molybdenum nitride (Mo2N) in I41/amd, no. 141 (-1.5% biaxial strain in the (001) plane, other dimensions held) was studied in PBEsol, where its mean distance to the nearest neighbour equals 2.073 Å, its shortest distance from N to its first shell of neighbours equals 2.073 Å and its longest distance from N to its first shell of neighbours equals 2.078 Å. rutile-type SiO2 (+2.4% uniaxial strain along [110], other dimensions held) was studied in PBEsol, where its energy relative to the unstrained cell equals 8.043 meV/atom and its uniaxial stress, positive in tension equals 13.09 GPa. SiGe2N4 in P21/m, no. 11 (at 4 GPa) was studied in GLLB-SC, where its theoretical smallest direct gap equals 4.985 eV. calcite-type MnCO3 (-0.5% biaxial strain in the (10-10) plane) was studied in SCAN, where its net magnetic moment equals 0.0 μB per atom. Within PBE, nickel zinc germanide (Ni2Zn3Ge) in Fd-3m, no. 227 is found to have a net magnetic moment of 0.0 μB per atom. Within SCAN, Al4As3P in P-43m is found to have a volume of 22 Å³ per atom. Within rigid-ion Morse (force field), Mg2ZrO4 in Imma (+1% uniaxial strain along [010]) is found to have a volume of 12 Å³ per atom. NiPS3 in C2/m (-1% biaxial strain in the (001) plane) was studied in rev-vdW-DF2, where its net magnetic moment equals 0.0 μB per atom. In experiments on CrSb2 (Pnnm), the volume is 22.59 Å³/atom (diffraction). Within PBE, CuAl2-type CrSb2 (spins ferromagnetic) is found to have a volume of 21 Å³ per atom. indium gallium nitride (InGa5N6) in R3, no. 146 was studied in PBEsol+D3, where its hole mass (harmonic mean over directions) equals 0.393 m_e. Rb4Cl3Br in Pmmm was studied in HSE06@PBE, where its theoretical band gap equals 6.0 eV. YSc2N3 in C2/m (+2% biaxial strain in the (100) plane) was studied in r2SCAN (remark: doubtful), where its energy relative to the unstrained cell equals 13.20 meV/atom. Within PBEsol, cubic GeSe (+3% biaxial strain in the (001) plane, other dimensions held) is found to have an energy relative to the unstrained cell of 20.75 meV/atom and a mean in-plane stress, positive in tension of 4.801 GPa. A nanosheet of lead indium telluride (PbIn2Te4) was studied in HSE06, where its theoretical smallest direct gap equals 1.044 eV. Within GW (G₀W₀@PBEsol), GeSi2 in Imma, no. 74 (at 3 GPa) is found to have a theoretical band gap of 0.9 eV. Within rVV10, WAg in Cmmm (at 5 GPa) is found to have a density of states within about 0.2 eV of the Fermi level of 0.690 states/eV per atom and a mean Fermi velocity of 5.696 10⁵ m/s. Be4Te3Se in P-43m, no. 215 was studied in r2SCAN, where its volume equals 21 Å³ per atom. Within PBE, wurtzite SiGe in P63mc is found to have a volume of 22 Å³ per atom. cesium niobium oxide (Cs3NbO8) in I-42m, no. 121 was studied in WC (remark: doubtful: it includes the strain energy of another functional's geometry), where its formation energy equals -1.5 eV per atom. Within rev-vdW-DF2, hafnium platinum silicide (HfPtSi) in F-43m, no. 216 (+1% uniaxial strain along [001]) is found to have an energy relative to the unstrained cell of 0.756 meV/atom and a uniaxial stress, positive in tension of 1.307 GPa. SnPtS4 in P-3m1 was studied in PBE+D3(BJ), where its lattice constant a equals 3.614 Å, its lattice constant c equals 10.65 Å, its density equals 6.091 g/cm³ and its mean distance to the nearest neighbour equals 2.485 Å. ZnGeSn2N4 in I-4, no. 82 (-2.4% biaxial strain in the (001) plane, other dimensions held) was studied in PBEsol, where its density of states within about 0.2 eV of the Fermi level equals 0.217 states/eV per atom, its energy relative to the unstrained cell equals 15.79 meV/atom and its mean in-plane stress, positive in tension equals -7.562 GPa. titanium chromium germanide (TiCr2Ge6) in C222, no. 21 (-1.5% biaxial strain in the (001) plane) was studied in PBEsol (remark: doubtful), where its density of states within about 0.2 eV of the Fermi level equals 0.345 states/eV per atom and its spin polarisation near the Fermi level equals -19.56 %. Within GFN1-xTB (tight binding), WMo3S4Se4 in Pm, no. 6 (remark: doubtful: it relaxed to a cell whose proportions differ from the given one's by over 8%) is found to have a volume of 19 Å³ per atom. Within PBEsol, a nanosheet of tin selenide (SnSe) is found to have a lattice constant a of 4.225 Å, a lattice constant b of 4.227 Å, a mean distance to the nearest neighbour of 2.691 Å and a height between the outermost atoms of 2.706 Å. molybdenum arsenide (MoAs) in P63/mmc, no. 194 was studied in r2SCAN, where its volume equals 16 Å³ per atom. Within PET-OMat-S (machine-learned potential), the Ni-Sn-Bi compound Ni3Sn2Bi2 in C2/m, no. 12 (+0.75% biaxial strain in the (001) plane) is found to have a volume of 20 Å³ per atom. Within B3LYP, lanthanum copper sulfide (LaCuS2) in P21/c, no. 14 is found to have a theoretical smallest direct gap of 2.699 eV. Within PBEsol, aluminum tantalum niobium oxide (Al2TaNbO8) in Cm, no. 8 (+2% uniaxial strain along [100]) is found to have a lattice constant a of 16.29 Å, a lattice constant b of 3.584 Å, a lattice constant c of 4.920 Å, a density of 5.268 g/cm³, a mean distance to the nearest neighbour of 1.845 Å and a shortest distance from O to its first shell of neighbours of 1.777 Å. Within SevenNet-0 (machine-learned potential), Fe4AsP in P4mm is found to have a volume of 12 Å³ per atom. Pb2CGe in P3m1, no. 156 was studied in SCAN (remark: doubtful: it includes the strain energy of another functional's geometry), where its formation energy equals 1.0 eV per atom. Within PBEsol, BAlN2 in P-4m2 (-1% biaxial strain in the (001) plane) is found to have a strain normal to the (001) plane of 0.662 %.